First-principles data

PET-OMat-S (machine-learned potential) gives Nb₂SC MAX phase a volume of 14.0 Å3/atom.

DFT (PBEsol) gives Cr1 Pd1 Pt1 Rh1 (space group P4mm, tetragonal) (+3% biaxial strain in the (100) plane) a volume of 14.3 Å3/atom.

HSE06 hybrid DFT predicts that As3 Na1 Zn4 (space group R3̄m, rhombohedral) has a volume of 20.6 Å3/atom. In experiments on it, the volume is 20.61 Å³/atom (200 K, diffraction).

r2SCAN meta-GGA predicts that TiAl3 (space group Fm-3m) has a volume of 15.9 Å3/atom.

DFT (PBEsol) gives Cd5 Fe1 Y1 (space group P4/mmm, tetragonal) (+1.6% biaxial strain in the (110) plane) (remark: not the ground state) a volume of 21.8 Å3/atom.

PET-MAD-S 1.6 (machine-learned potential) gives Cd6 S2 Se3 Te1 (space group Pm, monoclinic) (-1.6% uniaxial strain along [001]) a volume of 28.4 Å3/atom.

r2SCAN+D3(BJ) gives C₂H₄FNS (space group P1̄, triclinic) (at 1 GPa) a volume of 10.2 Å3/atom.

r2SCAN meta-GGA gives Ca2 Sc3 Se6 (space group C2/m, monoclinic) a volume of 24.4 Å3/atom.

r2SCAN meta-GGA predicts that Ag1 Pt6 Zr1 (space group Cmmm, orthorhombic) (Cmmm order) has a volume of 16.0 Å3/atom.

MS0 gives ordered Sc₀.₄Al₀.₄Ga₀.₂N (space group R3̄m, rhombohedral) a volume of 9.8 Å3/atom.

r2SCAN meta-GGA predicts that Ag2 Cd1 Se2 Sn1 Te2 (space group Fmm2, orthorhombic) has a volume of 30.9 Å3/atom.

DFT (PBEsol) predicts that Ag1 Ti2 (space group I4/mmm, tetragonal) has a volume of 16.6 Å3/atom.

DFT (PBEsol) gives rhombohedral Ba₂BiSbO₆ (-0.5% biaxial strain in the (0001) plane) a volume of 15.5 Å3/atom. When unstrained Ba2BiSbO6 (R-3) is measured, the volume is 15.66 Å³/atom (diffraction).

DFT (PBEsol) predicts that Al1 In6 Sb7 (space group R3m, rhombohedral) (-1.5% uniaxial strain along [1-100]) has a volume of 33.7 Å3/atom.

r2SCAN+SOC gives ordered SrHgIn₀.₅Ga₂.₅ (space group C2, monoclinic) a volume of 23.1 Å3/atom.

HSE06 hybrid DFT gives B20 chromium monogermanide (space group P2₁3, cubic) (remark: doubtful: the cell isn't fully relaxed) a volume of 13.9 Å3/atom.

r2SCAN meta-GGA gives Ba2 O3 Sr1 (space group Immm, orthorhombic) (Immm order) a volume of 19.9 Å3/atom.

PET-OMat-S+D3(BJ) (machine-learned potential) predicts that C₁₆H₁₁BrO (space group P2₁/c, monoclinic) has a volume of 10.2 Å3/atom. Experiment gives it a volume of 10.64 Å³/atom (153 K, diffraction).

GFN1-xTB (tight binding) predicts that Ni7 Ru1 Si8 (space group Cm, monoclinic) (remark: doubtful: it relaxed to a cell whose proportions differ from the given one's by over 8%) has a volume of 14.1 Å3/atom.

DFT (PBEsol) gives Ga2 Ir2 Mg1 (space group P4/mbm, tetragonal) (at 3 GPa) a volume of 14.8 Å3/atom.

DFT (PBEsol) gives In2 Ni3 Se2 (space group R3̄m, rhombohedral) (+1% biaxial strain in the (0001) plane) a volume of 16.8 Å3/atom.

rev-vdW-DF2 predicts that Hf2 S4 Se2 Zr1 (space group P3̄m1, trigonal) has a volume of 23.0 Å3/atom.

HSE06 hybrid DFT gives Ta3NbSn2Se12 (space group P1) a volume of 26.8 Å3/atom.

r2SCAN meta-GGA gives Al5 Rh1 Ta1 (space group P4/mmm, tetragonal) a volume of 16.0 Å3/atom.